Calculations on Ca2LaSbO6 (P21/c) with r2SCAN meta-GGA yield a shear modulus of 62 GPa and a Young's modulus of 160 GPa.

Calculations on Ba3BiN (P63/mmc) with r2SCAN's bands fitted to HSE06's (with spin-orbit coupling) yield a band gap of the bands used, in HSE06 with spin-orbit coupling of 1.03 eV.

Calculations on Cs2Ag2ZrSe4 (cesium silver zirconium selenide) (C222) with r2SCAN+rVV10 yield a volume of 31 Å³/atom.

With r2SCAN meta-GGA, we obtain for Ag2CdSiS4 (I-42m) a formation energy of -0.6 eV/atom.

When ZrMo2O8 (C2/c) is measured, the volume is 13.00 Å³/atom (diffraction). Calculations on ZrMo2O8 (C2/m) with optB86b-vdW yield a volume of 15 Å³/atom.

With r2SCAN meta-GGA, we obtain for Th5As4Se (Immm) a shear modulus of 46 GPa and a Young's modulus of 121 GPa.

With r2SCAN meta-GGA, we obtain for a (131)-oriented Sc2GeP surface (Cmcm) a surface energy of 1.1 J/m2.

Calculations on Mg2HgTe3 (magnesium mercury telluride) (Cc) with r2SCAN+rVV10 yield a lattice thermal conductivity along a at 300 K by the Boltzmann equation in r2SCAN of 1.28 W/(m K), a lattice thermal conductivity along b at 300 K by the Boltzmann equation in r2SCAN of 1.01 W/(m K), a lattice thermal conductivity along c at 300 K by the Boltzmann equation in r2SCAN of 1.27 W/(m K), a free path beyond which half of the heat is carried at 300 K by the Boltzmann equation in r2SCAN of 79.4 nm, a mean lattice thermal conductivity with one isotope of each element at 300 K by the Boltzmann equation in r2SCAN of 1.20 W/(m K) and a share of the heat-carrying phonons' scattering that is by four-phonon collisions at 300 K by the Boltzmann equation in r2SCAN of 24.7 %.

Calculations on gamma-ZrH (P42/mmc) with r2SCAN meta-GGA yield a mean ε2 of the transitions between bands from 800 to 2500 nm of 23.1, a mean absorption of a small sphere in water from 700 to 1350 nm of 6.1 μm² per μm³ and a mean absorption of a small sphere in water from 400 to 700 nm of 16.6 μm² per μm³.

Calculations on Zn4TeSe2S (I-42m) with HSE06 hybrid DFT yield a computed band gap of 2.3 eV.

With r2SCAN+rVV10, we obtain for Mg4MnSe5 (magnesium manganese selenide) (I-4) a formation energy of -1.3 eV/atom.

Calculations on InI2 (indium iodide) (Pnna) with phonons at Γ and the response to a field (r2SCAN+rVV10) yield a static permittivity, as AMSET was given it of 14.2 and a polar phonon's effective energy of 9 meV.